## TaTiW2 [P42/mmc]
optB86b-vdW results
calculated band gap: 0.00 eV

## FeCoPtPd [Pmmm]
LDA results
calculated band gap: 0.00 eV

## Kr [P6₃/mmc], -1% uniaxial strain along [1-100]
rVV10 results
calculated band gap: 6.76 eV
measured: unstrained Kr (Fm-3m): optical gap 10.17 eV (n=1 exciton in vacuum-ultraviolet absorption)

## YOI [P4/nmm]
HSE06+D3(BJ) results
calculated band gap: 4.41 eV

## WSn₂PtS₈ [P2/m]
HSE06 results
calculated band gap: 0.00 eV

## C₂H₆Hg₂O₆S₂ [C2/c], at 6 GPa
HSE06+D3 results
calculated band gap: 4.22 eV

## 15R-SiC [R3m], +0.75% shear strain between [11-20] and [1-100]
HSE06 results
calculated band gap: 2.81 eV
measured: unstrained SiC (15R, R3m): band gap 3.0 eV (indirect)

## Na₂ScBiSe₂S₂ [P2/m], +1.5% biaxial strain in the (001) plane
PBEsol results
calculated band gap: 1.59 eV

## GeI2 [P63mc], on the lattice of GeAt2
r2SCAN+rVV10 results
calculated band gap: 2.21 eV
measured: unstrained GeI2 (P-3m1): band gap 2.59 eV (optical measurement)

## HfTi₂Cr₂N₅ [R3m], +1.6% biaxial strain in the (0001) plane
HSE12 results
calculated band gap: 0.00 eV

## Al₆N₂P₃As [P3m1]
SCAN+rVV10 results
calculated band gap: 0.00 eV

## Pd₅Cu₄ [I4/mmm], +2% biaxial strain in the (100) plane
PBEsol results
calculated band gap: 0.00 eV

## Y2TaNbO8 [P2]
DD-RSH-CAM results
calculated band gap: 6.26 eV

## Ba2CaS3 [P-3m1]
MN15-L results
calculated band gap: 2.38 eV

## Ga₂Se₃ [P6₁]
SG4 results
calculated band gap: 0.95 eV
measured: Ga2Se3 (Cc): band gap 2.28 eV (optical absorption edge)

## In₂PdHg₂Cl₈ [C2/m]
LDA results
calculated band gap: 1.00 eV

## AgCu2In5 [Cm], -2.4% biaxial strain in the (001) plane, other dimensions held
PBEsol results
calculated band gap: 0.00 eV

## B2SbAs [Cm], Cm order with 50% unlike pairs
r2SCAN results
calculated band gap: 0.75 eV

## KBrCl₆ [C2/m], +1.5% shear strain between [100] and [010]
revPBE0 results
remark: doubtful: the step to a band edge, which was taken from another method's bands, may not hold here
calculated band gap: 4.12 eV

## In2Al3P4Sb [Imm2], on the lattice of In2Al3As4Sb
MS1 results
calculated band gap: 1.15 eV

## TaPd₂Cu [I4/mmm]
LDA results
calculated band gap: 0.00 eV

## TiNb3S6Se2 [R-3m]
HSE06 results
calculated band gap: 0.00 eV

## 3R beta-CuCNS, +1.6% uniaxial strain along [11-20], other dimensions held
GLLB-SC results
calculated band gap: 4.13 eV
measured: CuCNS (β, R3m): optical gap 3.6 eV (p-type, absorption edge at 345 nm, diffuse reflectance)

## Pb₃HgTe₄ [P4/mmm], at 4 GPa
HSE06 results
calculated band gap: 0.00 eV

## LiO₂Cl [Cmcm]
rev-vdW-DF2 results
calculated band gap: 2.45 eV

## Ga3Al5PAs7 [Pm], +1.6% uniaxial strain along [001]
HLE17 results
calculated band gap: 1.45 eV

## ScZr₂Au₃Al₃ [Amm2]
PBEsol+SOC results
calculated band gap: 0.00 eV

## Sc4GeTe3 [Pm-3m], +2% biaxial strain in the (001) plane
HSEsol results
calculated band gap: 0.00 eV

## Ti₃Se₂Te₄ [P6̄m2]
rVV10 results
calculated band gap: 0.00 eV

## K3SeO4F [P-43m], on the lattice of K3TeO4F
HSEsol results
calculated band gap: 5.88 eV

## C₁₀H₁₀Fe [P2₁/c], at 1 GPa
HSE06+D3 results
calculated band gap: 4.84 eV

## C₂₂H₁₉NOSe [P1], at 1 GPa
HISS results
calculated band gap: 3.41 eV